Calculated properties

DFT-r2SCAN run on AgPd9Hf2 (space group P4/mmm) finished: hafnium 5d density of states at the Fermi energy per eV per hafnium atom = 0.24, palladium 4d density of states at the Fermi energy per eV per palladium atom = 0.35, silver 4d density of states at the Fermi energy per eV per silver atom = 0.10
r2SCAN+U run on Ir2FeBa4O10 (space group Cmc21) finished: heat of formation = -2.18 eV per atom
r2SCAN+rVV10 run on Ba5Sb3H (space group I4/mcm) finished: energy above the convex hull = 15 meV atom⁻¹, cohesive energy (E_coh) = 3.64 eV per atom, volumetric mass density = 5.15 g cm⁻³, formation enthalpy with spin-orbit coupling = -1.217 eV per atom
DFT-r2SCAN run on In4Rh2Ti5 (space group Pbam) finished: heat of formation = -0.49 eV per atom
DFT-r2SCAN run on Sc3P2S (space group P-3m1) (remark: metallic, and in good metals electrons carry most of the heat) finished: electronic contribution to the thermal conductivity at room temperature (Wiedemann–Franz law) = 48 W m⁻¹ K⁻¹, ratio of bulk to shear moduli (K/G) = 1.40, longitudinal elastic wave velocity (v_l) = 7.60 km/s, shear sound velocity = 4.59 km/s, average sound velocity = 5.08 km/s, Θ_D = 572 K, theoretical minimum κ_L = 1.3 W m⁻¹ K⁻¹
DFT-r2SCAN run on Cu7Rh3La2 (space group P2/m) finished: reflectance at 450 nm = 55 %, reflectance at 550 nm = 61 %, reflectance at 633 nm = 63 %, reflectance at 650 nm = 63 %
r2SCAN+rVV10 run on PtBiAgTe3 (space group Pnma) finished: ρλ product along the least favorable axis = 122 ×10⁻¹⁶ Ω m²
r2SCAN+rVV10 run on C4H10O2SSn (space group Pnma) finished: mean atomic volume = 10.8 Å³/atom; vs experiment: volume = 10.96 Å³/atom (293 K, diffraction)